* WMo3N4 (Cmce): GGA-PBE (remark: doubtful: the cells may differ in a second way, such as a distortion that only some of them made, so their differences needn't come from the stated change) density of states within about 0.4 eV of the Fermi level 0.471 states/eV per atom, energy relative to the P63mc order 10.17 meV/atom
* Cu2InGaSe4 (I-4), +1% biaxial strain in the (001) plane: GGA-PBE strain normal to the (001) plane -1.180 %
* monoclinic ordered Si0.5Ge0.5 (Cm), +2.4% biaxial strain in the (001) plane: SevenNet-0 (machine-learned potential) energy relative to the unstrained cell 8.902 meV/atom, mean in-plane stress, positive in tension 2.656 GPa
* Pb2ZrTiO6 (P4mm), -2% uniaxial strain along [110]: PET-OMAD-S+D3(BJ) (machine-learned potential) (remark: doubtful: it relaxed to a cell whose proportions differ from the given one's by over 8%) volume 13 Å³/atom
* triclinic In12P6As3BiSb2 (P1): GGA-PBEsol volume 28 Å³/atom
* rh-indium oxide, +2% biaxial strain in the (11-20) plane: GGA-PBEsol lattice constant a 5.576 Å, lattice constant c 14.84 Å, density 7.063 g/cm³, mean distance to the nearest neighbour 2.137 Å, shortest distance from In to its first shell of neighbours 2.131 Å, longest distance from In to its first shell of neighbours 2.296 Å; vs expt.: unstrained In2O3 (corundum type, R-3c): a = 5.49, c = 14.52 Å; unstrained In2O3 (rhombohedral, R-3c): density = 7.31 g/cm³ (calculated from the unit cell)
* rhombohedral Sc2Al2BN5 (R3m): GGA-PBE lattice constant a 3.161 Å, lattice constant c 39.30 Å, density 3.293 g/cm³, mean distance to the nearest neighbour 1.844 Å
* tetragonal ordered Cd0.5Zn0.5Te (P-4m2): Stillinger-Weber (force field) shear modulus (Hill average) 19.91 GPa, Young's modulus (Hill average) 52.41 GPa, elastic constant C11 81.92 GPa, elastic constant C12 28.25 GPa, elastic constant C13 35.47 GPa, elastic constant C33 66.72 GPa
* HfTiC2 (P4/mmm): r²SCAN bulk modulus 252 GPa
* α-SnO (P4/nmm): LDA (remark: doubtful: so small a gap may close between the k-points) computed band gap 0.1 eV; vs expt.: band gap = 0.7 eV
* monoclinic Rb2GeS3 (C2/m), -1% biaxial strain in the (100) plane: GGA-PBE lattice constant a 13.75 Å, lattice constant b 6.932 Å, lattice constant c 9.783 Å, density 2.958 g/cm³, mean distance to the nearest neighbour 2.601 Å, shortest distance from S to its first shell of neighbours 2.186 Å
* tetragonal Ruddlesden-Popper Sr3Hf2O7 (I4/mmm), -2% uniaxial strain along [110]: GGA-PBEsol mean transverse strain 0.592 %